First-principles data

We ran PBE on AgO2 (space group Fd-3m, #227) and found that its cell volume per atom is 15.8 Å³/atom.
We ran PBE on Ir2PdNiSi4 (space group Pm, #6) and found that its cell volume per atom is 14.3 Å³/atom.
We ran r²SCAN+D3(BJ)+SOC on ordered AlTe0.25Se0.25S0.5 (space group P3m1, #156) and found that its cell volume per atom is 24.7 Å³/atom.
We ran r²SCAN+D3(BJ)-ATM on ZrNbCN (space group P4/mmm) (P4/mmm order with 67% unlike pairs) and found that its cell volume per atom is 11.7 Å³/atom.
We ran PET-OMat-S (machine-learned potential) on Hf2Zn (space group I4/mmm, #139) and found that its cell volume per atom is 19.7 Å³/atom.
As measured, unstrained LuBO3 (R-3c) has a volume of 11.31 Å³/atom (diffraction). When calcite LuBO3 (space group R-3c) (+1% biaxial strain in the (0001) plane) is calculated with PBEsol, the cell volume per atom is 11.3 Å³/atom.
We ran PET-OMat-S (machine-learned potential) on GeSi2O6 (space group C222, #21) and found that its cell volume per atom is 14.9 Å³/atom.
Experimentally, unstrained BaCoF4 (Cmc21) has a volume of 15.02 Å³/atom (diffraction). When BaCoF4 (space group Cmc21, #36) (-0.5% isotropic strain within the (001) plane) is calculated with r2SCAN, the cell volume per atom is 14.8 Å³/atom.
We ran PBE on RbGaF4 (space group I-4m2) and found that its cell volume per atom is 19.2 Å³/atom.
As measured, unstrained Ca2PI (R-3m) has a volume of 29.75 Å³/atom (diffraction). When Ca2PI (space group R-3m, #166) (under uniaxial strain of +1.2% in the [11-20] direction) is calculated with PBE, the cell volume per atom is 30.3 Å³/atom.
In experiments on SnO2 (P42/mnm), the volume is 11.92 Å³/atom (diffraction). We ran PW91 on rutile tin(IV) oxide and found that its cell volume per atom is 12.5 Å³/atom.
We ran PBE on TaWC (space group P3m1) and found that its cell volume per atom is 13.3 Å³/atom.
When InGaAlP3 (space group Imm2) (+3% biaxial strain in the (001) plane) is calculated with PBE, the cell volume per atom is 23.4 Å³/atom.
When CuPt-ordered In0.5Al0.5P (space group R3m, #160) is calculated with PBE+D3, the cell volume per atom is 23.2 Å³/atom.
We ran PBE on Re3FeSi4 (space group R3, #146) and found that its cell volume per atom is 13.2 Å³/atom.
When Pb2ZrRuO6 (space group P4/mmm, #123) is calculated with r2SCAN, the cell volume per atom is 13.5 Å³/atom.
When NbAl2 (space group I4/mmm) (at 6 GPa) is calculated with PBEsol, the cell volume per atom is 15.5 Å³/atom.
We ran LDA on ScGe2SbSe5 (space group P3m1, #156) and found that its cell volume per atom is 23.0 Å³/atom.
In experiments on ZrN (Fm-3m), the volume is 11.99 Å³/atom (diffraction). We ran RPBE on rock-salt zirconium(III) nitride and found that its cell volume per atom is 12.3 Å³/atom.
When Hf2Ti2NbN5 (space group R3m, #160) (+1% isotropic strain within the (0001) plane) is calculated with PET-OMat-S (machine-learned potential), the cell volume per atom is 10.8 Å³/atom.
We ran PBEsol on ordered YIn1.5Ga0.5As3 (space group Pmm2, #25) (pressurized to 4 GPa) and found that its cell volume per atom is 21.3 Å³/atom.
We ran LDA on Zr3CN (space group R3c, #161) (-1% isotropic strain within the (10-10) plane) and found that its cell volume per atom is 14.1 Å³/atom.
Experimentally, TaMoN (P4/nmm) has a volume of 12.34 Å³/atom (diffraction). When TaMoN (space group P4/nmm, #129) is calculated with PBE, the cell volume per atom is 12.5 Å³/atom.
We ran PBE on RhCo2Ni (space group Pmm2, #25) (under uniaxial strain of -1.2% in the [010] direction) and found that its cell volume per atom is 11.8 Å³/atom.